Within GW (G0W0@r²SCAN), ordered Cd0.5Zn0.5Se in I-42d is found to have a calculated direct gap E_g^dir of 2.12 eV, a Z_VBM of 0.78, a quasiparticle weight at the conduction band minimum of 0.81, a calculated SOC-corrected band gap of 2.01 eV and a calculated E_g^dir (with SOC) of 2.01 eV. Experimentally, Cd0.5Zn0.5Se (alloy, F-43m) has a band gap of 2.1 eV (experimental value quoted from Adachi's 2009 compilation).

C10H8Br4CdN2 in P21/c was studied in HSE06, where its calculated direct gap E_g^dir equals 4.56 eV and its calculated SOC-corrected band gap equals 4.23 eV.

CsGdZnTe2Se in Cmcm was studied in HSE06, where its calculated direct gap E_g^dir equals 2.08 eV and its calculated SOC-corrected band gap equals 1.93 eV.

YBiSe3 in R3m was studied in HSE06, where its calculated direct gap E_g^dir equals 1.57 eV, its calculated SOC-corrected band gap equals 0.72 eV and its calculated E_g^dir (with SOC) equals 0.72 eV.

Within HSE06, antiferrodistortive europium titanate is found to have a calculated direct gap E_g^dir of 0.52 eV.

BeGeAsP in I212121 was studied in HSE06, where its calculated direct gap E_g^dir equals 1.76 eV and its calculated SOC-corrected band gap equals 1.33 eV.

CsDyMnCl6 in P312 was studied in r²SCAN+U+rVV10 (remark: 4f levels left out), where its calculated direct gap E_g^dir equals 4.70 eV.

Within HSE06, NaPF6·H2O in Pnna is found to have a calculated direct gap E_g^dir of 8.68 eV and a calculated SOC-corrected band gap of 8.68 eV.

MgFe3O(PO4)3 in P21/m was studied in r²SCAN+U, where its calculated direct gap E_g^dir equals 2.46 eV.

C3H12N12O2 in P-1 was studied in HSE06, where its calculated direct gap E_g^dir equals 4.55 eV and its calculated SOC-corrected band gap equals 4.53 eV.

Within HSE06, LiGdSe2 in R-3m is found to have a calculated direct gap E_g^dir of 2.35 eV.

Within HSE06, Cs2Pb2Te2Se in C2/m is found to have a calculated direct gap E_g^dir of 1.49 eV, a calculated SOC-corrected band gap of 0.76 eV and a calculated E_g^dir (with SOC) of 1.14 eV.